Calculated properties

1. BaCaZr2O6 (space group Cmcm): r2SCAN mean electron effective mass 0.66 m_e
2. Rb2K2Mn3O5 (space group P-1): r2SCAN net magnetic moment 0.00 μB/atom
3. TaNbC2 (space group R-3m), +2.25% [0001] uniaxial strain, lateral dimensions fixed: PBEsol lowest optical phonon at the zone centre (negative if imaginary) 89.53 cm⁻¹
4. AgInS2 (space group I4/mcm): MACE-MPA-0 (machine-learned potential) formation energy -0.21 eV/atom
5. NaLi5As2 (space group P3m1): PET-OMat-S+D3(BJ) (machine-learned potential) (remark: without LO-TO splitting) highest zone-center phonon frequency 448 cm-1
6. CoPd (space group R-3m), (10-10) plane strained biaxially by -0.75%: WC net magnetic moment 1.09 μB/atom; vs measured: unstrained CoPd (alloy, Fm-3m): saturation moment per atom = 1.165 μB (magnetic induction)
7. TaMnFe4 (space group P-6m2), fixed VMnFe4 cell: PBE density of states within about 0.4 eV of the Fermi level 1.248 states/eV per atom, spin polarisation near the Fermi level 1.93 %, largest spin moment on one atom 2.910 μB
8. KTiOSe (space group Pmm2): LAK net magnetic moment 0.25 μB/atom